First-principles data

Task: estimate the r²SCAN result for delafossite CuInO2 in R-3m.
Answer: volume 14 Å³/atom
Measurements on it find a volume of 13.60 Å³/atom (diffraction).

Q: What does GGA-PBEsol give for the potassium zinc phosphide K4ZnP2 in No. 166?
A: The volume is 33 Å³/atom.
As measured, it has a volume of 34.53 Å³/atom (diffraction).

Q: What does PET-OMAD-S+D3(BJ) (machine-learned potential) give for InGaSSe in R3m?
A: The volume is 24 Å³/atom.

Task: estimate the GGA-PBE result for tantalum phosphide in No. 187.
Answer: volume 16 Å³/atom

Task: estimate the PET-OMat-S (machine-learned potential) result for Al2Ga3BN6 in No. 156.
Answer: volume 10 Å³/atom

Task: estimate the GGA-PBEsol result for cadmium diarsenide in No. 98.
Answer: volume 25 Å³/atom

Q: What does PBEsol+U+D3 give for the silver copper oxide AgCu3O2 in No. 166?
A: The volume is 14 Å³/atom.

Q: What does r²SCAN+rVV10 give for BiSbSe2Te in No. 160?
A: The volume is 30 Å³/atom.